Simulation summary

## tetragonal lithium iron phosphide (LiFeP) (No. 129)
DFT-HSE06 results
calculated smallest direct gap: 0.88 eV

## monoclinic Rb<sub>2</sub>SiS<sub>4</sub> (No. 12)
r2SCAN+rVV10 results
calculated smallest direct gap: 2.82 eV

## tetragonal barium gallium aluminum telluride (BaGaAlTe<sub>4</sub>) (No. 125)
DFT-HSE06 results
calculated smallest direct gap: 1.67 eV
calculated E<sub>g</sub>^SOC: 1.41 eV
calculated direct band gap with SOC: 1.41 eV

## triclinic C<sub>18</sub>H<sub>24</sub>N<sub>2</sub>O<sub>4</sub> (No. 2)
DFT-HSE06 results
calculated smallest direct gap: 5.39 eV
calculated E<sub>g</sub>^SOC: 5.37 eV

## tetragonal CsH<sub>4</sub>F<sub>5</sub> (No. 88)
DFT-r2SCAN results
calculated smallest direct gap: 8.30 eV

## monoclinic magnesium vanadium oxide (Mg<sub>2</sub>V<sub>3</sub>O<sub>8</sub>) (No. 12)
DFT-HSE06 results
calculated smallest direct gap: 2.47 eV

## triclinic ZnCrP<sub>2</sub>O<sub>7</sub> (No. 2)
DFT-HSE06 results
calculated smallest direct gap: 4.28 eV

## monoclinic sodium calcium lanthanum oxide (NaCa<sub>2</sub>LaO<sub>4</sub>) (No. 10)
DFT-r2SCAN results
calculated smallest direct gap: 3.32 eV

## rhombohedral Co<sub>2</sub>CrTi<sub>3</sub>(PO<sub>4</sub>)<sub>6</sub> (No. 146)
DFT-HSE06 results
calculated smallest direct gap: 1.46 eV

## rhombohedral BiFeO<sub>3</sub> (bismuth ferrite) (No. 148)
DFT-HSE06 results
calculated smallest direct gap: 3.29 eV
calculated E<sub>g</sub>^SOC: 3.10 eV

## monoclinic Na<sub>4</sub>CuPoO<sub>6</sub> (No. 15)
DFT-HSE06 results
calculated smallest direct gap: 2.30 eV
calculated E<sub>g</sub>^SOC: 2.32 eV

## monoclinic ZnSn<sub>3</sub>(P<sub>2</sub>O<sub>7</sub>)<sub>2</sub> (No. 14)
DFT-r2SCAN results
calculated smallest direct gap: 2.44 eV
calculated E<sub>g</sub>^SOC: 2.29 eV

## monoclinic cadmium indium bromide (Cd<sub>3</sub>In<sub>2</sub>Br<sub>8</sub>) (No. 12)
DFT-HSE06 results
calculated smallest direct gap: 3.13 eV
calculated E<sub>g</sub>^SOC: 3.02 eV

## triclinic C<sub>6</sub>H<sub>10</sub>FNO<sub>4</sub> (No. 2)
r2SCAN+rVV10 results
calculated smallest direct gap: 5.03 eV

## tetragonal thallium gold chloride (Tl<sub>2</sub>AuCl<sub>4</sub>) (No. 123)
DFT-HSE06 results
calculated smallest direct gap: 1.79 eV
calculated E<sub>g</sub>^SOC: 1.73 eV

## WZ indium arsenide
GW (G0W0 from HSE06) results
calculated smallest direct gap: 0.59 eV
quasi-particle pole strength at the valence band top: 0.75
QP renormalization factor Z<sub>CBM</sub>: 0.77
calculated E<sub>g</sub>^SOC: 0.49 eV
calculated direct band gap with SOC: 0.49 eV
experiment: InAs (wurtzite, P63mc): band gap = 0.44 eV (nanostructure, 300 K, polarized photocurrent spectroscopy)

## monoclinic indium titanium vanadium iodide (InTiVI<sub>6</sub>) (No. 5)
DFT-HSE06 results
calculated smallest direct gap: 1.55 eV
calculated E<sub>g</sub>^SOC: 1.39 eV

## aluminum phosphate-11 (No. 46)
DFT-r2SCAN results
calculated smallest direct gap: 6.35 eV

## monoclinic LiPb<sub>2</sub>IO<sub>6</sub> (No. 12)
DFT-HSE06 results
calculated smallest direct gap: 4.25 eV
calculated E<sub>g</sub>^SOC: 3.85 eV
calculated direct band gap with SOC: 3.87 eV

## monoclinic strontium bismuth antimonide (Sr<sub>6</sub>Bi<sub>3</sub>Sb) (No. 14)
DFT-HSE06 results
calculated smallest direct gap: 0.88 eV
calculated E<sub>g</sub>^SOC: 0.55 eV
calculated direct band gap with SOC: 0.55 eV

## monoclinic KAgPS<sub>3</sub> (No. 12)
DFT-HSE06 results
calculated smallest direct gap: 2.57 eV
calculated E<sub>g</sub>^SOC: 2.54 eV

## Ag2MoO5 (C2/c)
DFT-HSE06 results
calculated smallest direct gap: 1.01 eV

## monoclinic RbCl<sub>4</sub>F (No. 15)
DFT-HSE06 results
calculated smallest direct gap: 3.85 eV
calculated E<sub>g</sub>^SOC: 3.65 eV

## cubic Cs<sub>2</sub>PbGeBr<sub>6</sub> (No. 225)
r2SCAN+rVV10 results
calculated smallest direct gap: 1.21 eV
calculated E<sub>g</sub>^SOC: 0.44 eV

## trigonal ZnS (zinc sulfide) (No. 156)
DFT-HSE06 results
calculated smallest direct gap: 3.39 eV
calculated E<sub>g</sub>^SOC: 3.38 eV
experiment: ZnS (sphalerite, F-43m): band gap = 3.6 eV; ZnS (β (cubic)): band gap = 3.6 eV (direct)

## orthorhombic lead holmium tin sulfide (Pb<sub>3</sub>Ho<sub>2</sub>Sn<sub>3</sub>S<sub>12</sub>) (No. 26)
DFT-HSE06 results
remark: 4f levels left out
calculated smallest direct gap: 1.41 eV
calculated E<sub>g</sub>^SOC: 1.36 eV
calculated direct band gap with SOC: 1.38 eV

## trigonal strontium chromium technetium oxide (SrCrTcO<sub>6</sub>) (No. 149)
DFT-HSE06 results
calculated smallest direct gap: 1.03 eV

## hexagonal mercury aluminum selenide (HgAlSe) (No. 187)
DFT-HSE06 results
calculated smallest direct gap: 0.67 eV
calculated E<sub>g</sub>^SOC: 0.19 eV
calculated direct band gap with SOC: 0.75 eV

## tetragonal cesium cerium niobium oxide (CsCeNb<sub>2</sub>O<sub>7</sub>) (No. 123)
DFT-HSE06 results
calculated smallest direct gap: 2.10 eV

## triclinic C<sub>13</sub>H<sub>14</sub>BN<sub>3</sub>O (No. 1)
DFT-HSE06 results
calculated smallest direct gap: 5.77 eV
calculated E<sub>g</sub>^SOC: 5.71 eV

## KNaAmTaO5 (P4/nmm)
DFT-HSE06 results
calculated smallest direct gap: 3.72 eV

## triclinic MgGa<sub>2</sub>Te<sub>3</sub>Se (No. 1)
DFT-HSE06 results
calculated smallest direct gap: 2.44 eV
calculated E<sub>g</sub>^SOC: 2.12 eV
calculated direct band gap with SOC: 2.18 eV